DFT results

PET-MAD-S 1.6 (machine-learned potential) predicts that TiInN2 (P4/nmm, No. 129) ((2,2) superlattice) has an arithmetic mean of the Voigt and Reuss shear moduli of 128.5 GPa, a Young's modulus (Voigt–Reuss–Hill average) of 319.6 GPa, a polycrystalline Poisson's ratio ν (Hill average) of 0.244, an aggregate compressional wave velocity VP of 7.324 km/s, a transverse wave speed cT in a polycrystalline solid of 4.263 km/s and a θD from elastic constants of 629.4 K.

DFT-PBEsol predicts that ordered Cd0.5Mg0.5S (R3m, No. 160) has an arithmetic mean of the Voigt and Reuss shear moduli of 17.61 GPa, a Young's modulus (Voigt–Reuss–Hill average) of 48.06 GPa, a c11 of 89.54 GPa, a c12 of 47.90 GPa and a c13 of 41.34 GPa.

DFT-PBE predicts that rock-salt stannous telluride (at a pressure of 6 GPa) has an arithmetic mean of the Voigt and Reuss shear moduli of 33.92 GPa, a Young's modulus (Voigt–Reuss–Hill average) of 87.03 GPa, a c11 of 183.8 GPa, a c12 of 8.19 GPa, a c44 of 15.66 GPa and a polycrystalline Poisson's ratio ν (Hill average) of 0.283. In the lab, SnTe (Fm-3m) at ambient pressure shows a shear modulus of 19.7 GPa (ultrasonic pulse echo), a Young's modulus of 51.2 GPa (ultrasonic pulse echo), a C11 of 112.5 GPa (298 K), a C12 of 7.5 GPa (298 K), a C44 of 9.69 GPa (298 K) and a Poisson's ratio of 0.267 (isotropic average of measured elastic constants).

SevenNet-0 (machine-learned potential) gives NbAgCuAl (P4mm, No. 99) (remark: doubtful: it relaxed to a cell whose proportions differ from the given one's by over 8%) an arithmetic mean of the Voigt and Reuss shear moduli of 36.26 GPa, a Young's modulus (Voigt–Reuss–Hill average) of 100.7 GPa, a c11 of 160.5 GPa, a c12 of 138.2 GPa, a c13 of 144.5 GPa and a c33 of 178.6 GPa.

PET-OMAD-S (machine-learned potential) predicts that TaN (P63/mmc) has an arithmetic mean of the Voigt and Reuss shear moduli of 188.8 GPa, a Young's modulus (Voigt–Reuss–Hill average) of 473.3 GPa, a c11 of 552.0 GPa, a c12 of 215.7 GPa, a c13 of 196.9 GPa and a c33 of 554.0 GPa. As measured, TaN (ε, P-62m) has a Young's modulus of 575.65 GPa (293 K).

PET-OMAD-S (machine-learned potential) gives ordered AlSb0.5As0.5 (P-4m2, No. 115) an arithmetic mean of the Voigt and Reuss shear moduli of 32.73 GPa, a Young's modulus (Voigt–Reuss–Hill average) of 82.56 GPa, a highest zone-center phonon frequency of the computed cell of 362.8 cm-1, an excess enthalpy over a mechanical mixture of F-43m AlAs and F-43m AlSb of 25.79 meV per atom, a polycrystalline Poisson's ratio ν (Hill average) of 0.261 and an aggregate compressional wave velocity VP of 5.022 km/s.

PET-OMAD-S (machine-learned potential) gives B2 TiRu (Pm-3m, No. 221) an arithmetic mean of the Voigt and Reuss shear moduli of 103.1 GPa, a Young's modulus (Voigt–Reuss–Hill average) of 265.0 GPa, a c11 of 396.4 GPa, a c12 of 110.9 GPa, a c44 of 82.69 GPa and a highest zone-center phonon frequency of the computed cell of 277.6 cm-1.

DFT-PBEsol gives rock-salt potassium fluoride (at a pressure of 5 GPa) an arithmetic mean of the Voigt and Reuss shear moduli of 21.43 GPa, a Young's modulus (Voigt–Reuss–Hill average) of 57.21 GPa, a c11 of 127.3 GPa, a c12 of 22.83 GPa and a c44 of 10.62 GPa. Measurements on KF (Fm-3m) at ambient pressure find a Young's modulus of 41 GPa. Measurements on KF (NaCl structure, Fm-3m) at ambient pressure find a shear modulus of 16.7 GPa (polycrystal, 298 K, Voigt-Reuss-Hill average of single-crystal constants, from single-crystal elastic constants). Measurements on KF (NaCl type, Fm-3m) at ambient pressure find a C11 of 65.6 GPa (single crystal, 298 K). Measurements on KF (cubic, Fm-3m) at ambient pressure find a C12 of 15.2 GPa (single crystal, 295 K) and a C44 of 12.32 GPa (single crystal, 295 K).